Within HSE06 hybrid DFT, monoclinic C14H14N8NiO2 (P2_1/c, No. 14) is found to have a calculated Eg of 2.9 eV.
tetragonal La2AgAl (P4/mmm, No. 123) was studied in r2SCAN meta-GGA, where its calculated Eg equals 0.0 eV.
Within HSE06 hybrid DFT, tetragonal La5IrSe4 (I4/mmm, No. 139) is found to have a calculated Eg of 0.0 eV.
triclinic CuV2O6 (P-1, No. 2) was studied in HSE06 hybrid DFT, where its calculated Eg equals 3.3 eV.
Within r2SCAN meta-GGA, hexagonal Fe4ZnGaC2 (P-6m2, No. 187) is found to have a calculated Eg of 0.0 eV.
Within r2SCAN meta-GGA, trigonal Ti2Cu4Zn3 (P-3m1, No. 164) is found to have a calculated Eg of 0.0 eV.
rhombohedral Ba6RhS (R-3, No. 148) was studied in r2SCAN meta-GGA, where its calculated Eg equals 0.0 eV.
Nb3Se4 (C2/m) was studied in r2SCAN meta-GGA, where its calculated Eg equals 0.0 eV. In the lab, Nb3Se4 (P63/m) shows a band gap of 0 eV (a metal, no gap).
orthorhombic RbPdF5 (Imma, No. 74) was studied in r2SCAN meta-GGA, where its calculated Eg equals 0.5 eV.
monoclinic BaBeNpS4 (P2_1/m, No. 11) was studied in HSE06 hybrid DFT, where its calculated Eg equals 1.4 eV.
CsNaPuCl6 (P-31c) was studied in HSE06 hybrid DFT, where its calculated Eg equals 3.0 eV.
Within r²SCAN+U+rVV10, monoclinic Rb3CuCd2Cl9 (C2/m, No. 12) is found to have a calculated Eg of 1.1 eV.
Within r2SCAN meta-GGA, SrMg2MnSe4 (Cmcm) is found to have a calculated Eg of 2.1 eV.
Within HSE06 hybrid DFT, rhombohedral Ac2AgUS6 (R3, No. 146) is found to have a calculated Eg of 2.4 eV.
Within HSE06 hybrid DFT, AgScSe2 (R3m) is found to have a calculated Eg of 1.7 eV.
Within HSE06 hybrid DFT, monoclinic Yb3Os2O10 (C2/m, No. 12) is found to have a calculated Eg of 1.0 eV.
Within HSE06 hybrid DFT, triclinic Rb3NI (P-1, No. 2) is found to have a calculated Eg of 0.0 eV.
orthorhombic CrThO4(IO3)2 (P2_12_12_1, No. 19) was studied in HSE06 hybrid DFT, where its calculated Eg equals 4.0 eV.
tetragonal Ti2Au (I4/mmm, No. 139) was studied in r2SCAN meta-GGA, where its calculated Eg equals 0.0 eV.
La7Ru4C9 (C2/m) was studied in r2SCAN meta-GGA, where its calculated Eg equals 0.0 eV.
tetragonal LaIrPdGe2 (I-4m2, No. 119) was studied in r2SCAN meta-GGA, where its calculated Eg equals 0.0 eV.
Within GW (G₀W₀@r²SCAN), orthorhombic Al2SnO4 (Ama2, No. 40) is found to have a calculated Eg of 5.9 eV.
tetragonal Ba3Ni2O6 (I4/mmm, No. 139) was studied in r²SCAN+U, where its calculated Eg equals 0.0 eV.
monoclinic Co6BP (C2, No. 5) was studied in HSE06 hybrid DFT, where its calculated Eg equals 0.0 eV.
Within HSE06 hybrid DFT, trigonal BaMgNiF6 (P-31c, No. 163) is found to have a calculated Eg of 6.6 eV.
Within HSE06 hybrid DFT, monoclinic SrY3Fe4O12 (Pm, No. 6) is found to have a calculated Eg of 0.0 eV.
Within r²SCAN+rVV10, orthorhombic Ca4BiNSe (Cmcm, No. 63) is found to have a calculated Eg of 1.1 eV.
BaAg5S4 (P-1) was studied in HSE06 hybrid DFT, where its calculated Eg equals 0.0 eV.
monoclinic PdZrTe3 (P2_1/m, No. 11) was studied in HSE06 hybrid DFT, where its calculated Eg equals 0.0 eV.
Within HSE06 hybrid DFT, Sr3TeO6 (R-3) is found to have a calculated Eg of 4.5 eV.
tetragonal In2HfBr5Cl (I4mm, No. 107) was studied in HSE06 hybrid DFT, where its calculated Eg equals 3.6 eV.
monoclinic Lu15YO24 (C2, No. 5) was studied in HSE06 hybrid DFT, where its calculated Eg equals 5.3 eV.